{"formula": "PbSb2Te4", "case": "2D sheet", "xc": "PBEsol", "reciprocal of the direction-averaged inverse hole effective mass [m_e]": 0.307}
{"formula": "CdMn3Te4", "sg": "P-3m1", "case": "(10-10) surface, 3.7 Å film", "xc": "PBE", "remark": "not the ground state", "WF [eV]": 4.5}
{"formula": "Al2Ga3InP6", "sg": "P1", "case": "neutral phosphorus self-interstitial (P_i), 24-atom simulation cell", "xc": "PBE", "remark": "doubtful", "total spin magnetic moment of the cell [μB]": 0.092, "maximum spin magnetic moment on a single atom [μB]": 0.017}
{"formula": "ordered In0.5Ga0.5S0.5Se0.5", "sg": "R3m", "case": "2D sheet, layer count 4", "xc": "PBE+D3(BJ)", "remark": "doubtful", "valence band maximum below the vacuum level [eV]": 4.5}
{"formula": "ordered NbAs0.5P0.5(010) slab", "sg": "Imm2", "case": "6.9 Å thick layer", "xc": "r²SCAN", "theoretical E_g [eV]": 0.0}
{"formula": "In2Ba3O6(101) slab", "sg": "I4/mmm", "case": "8.2 Å thick layer", "xc": "rev-vdW-DF2", "CBM depth below vacuum [eV]": 3.6}
{"formula": "BAlSb2", "sg": "R3m", "xc": "MACE-MPA-0 (machine-learned potential)", "E_form [eV atom⁻¹]": 0.3}
{"formula": "CuInSTe", "sg": "R3m", "case": "Cd substituting for Cu, 1 in 7", "xc": "PBEsol", "density of states N(E) averaged over approximately E_F ± 0.4 eV [states/eV per atom]": 0.288}
{"formula": "AgLiS", "sg": "I4/mmm", "xc": "SevenNet-0 (machine-learned potential)", "shear modulus (VRH average) [GPa]": 7.25, "aggregate Young's modulus Y (VRH) [GPa]": 20.18, "C11 [GPa]": 45.86, "C12 [GPa]": 40.58, "C13 [GPa]": 16.76, "C33 [GPa]": 44.20}
{"formula": "PdF2-type magnesium fluoride(001) slab", "case": "5.0 Å thick layer", "xc": "PBE", "surface energy σ [J/m²]": 0.7}
{"formula": "strontium zinc oxide (SrZnO2)", "sg": "Pnma", "case": "(001) surface, 5.6 Å thick layer", "xc": "vdW-DF-C09", "valence band maximum below the vacuum level [eV]": 5.2}
{"formula": "shandite Sn2Ni3S2", "xc": "PBEsol", "remark": "doubtful", "density of states N(E) averaged over approximately E_F ± 0.4 eV [states/eV per atom]": 0.494}
{"formula": "IrLaGe3(100) slab", "sg": "I4mm", "case": "8.9 Å thick layer", "xc": "revPBE", "WF [eV]": 3.8}
{"formula": "Hf5C2N3", "sg": "C2/m", "case": "substitutional oxygen on the nitrogen site (ON) (site 2 of 2), 1 in every 9 substituted", "xc": "PBE", "cell length a [Å]": 5.625, "length of lattice vector b [Å]": 3.246, "lattice constant c [Å]": 13.35, "⟨d⟩ from the doped site to its 6 NNs [Å]": 2.378, "ΔV_atom/V_atom [%]": 0.221}
{"formula": "Ta2NbSi6", "case": "(001) film, about 13 Å thick ({0001} on the underlying hexagonal axes), with W for the outermost Ta", "xc": "WC", "WF [eV]": 4.6}
{"formula": "Li2Mo6P3Cl3", "sg": "Pm", "xc": "PET-MAD-S 1.6+D3(BJ) (machine-learned potential)", "E_form [eV atom⁻¹]": -0.5}
{"formula": "α-GeSe", "sg": "Pnma", "case": "sheet, 3 layers", "expt.": "GeSe (orthorhombic layered, Pnma): ionisation energy = 5.48 eV (XPS)", "xc": "LDA", "valence band maximum below the vacuum level [eV]": 4.9}
{"formula": "defect stannite zinc thiogallate(101) slab", "case": "14.0 Å thick layer", "xc": "HSE06@PBE", "theoretical E_g [eV]": 3.1}
{"formula": "Ti3CN2(100) slab", "sg": "C2/m", "case": "4.5 Å thick layer", "xc": "PBEsol", "density of states N(E) averaged over approximately E_F ± 0.2 eV [states/eV per atom]": 0.442}
{"formula": "ordered Hf0.75Ti0.25S2", "sg": "P2/m", "case": "2D sheet, layer count 1", "xc": "rev-vdW-DF2", "theoretical E_g (direct) [eV]": 0.579}
{"formula": "Zr6VTe2", "sg": "P-62m", "xc": "LDA", "mean atomic volume [Å3/atom]": 21}
{"formula": "chalcopyrite magnesium silicon nitride(110) slab", "case": "6.5 Å thick layer", "xc": "PW91", "CBM depth below vacuum [eV]": 2.9}
{"formula": "CuMg3Cl8", "sg": "P2/m", "case": "2D sheet, layer count 2", "xc": "PBE+D3(BJ)", "cleavage energy E_cl [J/m²]": 0.2}
{"formula": "H4FeO2Cl2", "sg": "C2/m", "xc": "HSE06", "maximum spin magnetic moment on a single atom [μB]": 3.678}
{"formula": "actinium dihydride (AcH2)", "sg": "Fm-3m", "xc": "LDA", "density of states N(E) averaged over approximately E_F ± 0.2 eV [states/eV per atom]": 0.311, "average Fermi velocity [10⁵ m/s]": 5.554}
{"formula": "ordered CaW0.5Mo0.5O4", "sg": "I-4", "xc": "RPBE", "remark": "doubtful", "reciprocal of the direction-averaged inverse hole effective mass [m_e]": 2.312}
{"formula": "CuSr2AsO6", "sg": "Fm-3m", "case": "substitutional tin on the arsenic site (SnAs), 1 in every 4 substituted", "xc": "r²SCAN", "density of states N(E) averaged over approximately E_F ± 0.4 eV [states/eV per atom]": 0.445}
{"formula": "indium(I) iodide (InI)", "sg": "Cmcm", "case": "(001) surface, 7.0 Å thick layer", "xc": "HSE06@PBE", "theoretical E_g (direct) [eV]": 2.639}
{"formula": "alpha-quartz SiO2", "sg": "P3121", "case": "neutral O interstitial, 27-atom cell, O-rich", "xc": "PBEsol", "formation energy E_f [eV]": 2.0}
{"formula": "ZnGeN2", "sg": "R3m", "case": "Ag substituting for Zn, 14.3% Ag", "xc": "PBE", "cell length a [Å]": 3.227, "lattice constant c [Å]": 16.20, "⟨d⟩ from the doped site to its 4 NNs [Å]": 2.192, "ΔV_atom/V_atom [%]": 1.773}
{"formula": "aluminum monosulfide (AlS)", "case": "substitutional tin on the aluminum site (SnAl) in a sheet, 1 in every 18 substituted", "xc": "r²SCAN", "cell length a [Å]": 3.573, "vertical distance between the top and bottom atoms [Å]": 4.800, "⟨d⟩ from the doped site to its 4 NNs [Å]": 2.558, "areal strain based on area per atom [%]": -0.255}
{"formula": "CaCu5-type Cu5La", "sg": "P6/mmm", "case": "substitutional gold on the copper site (AuCu) (8-fold site), 10% Au substitution", "xc": "LDA (VWN)", "density of states N(E) averaged over approximately E_F ± 0.4 eV [states/eV per atom]": 0.588}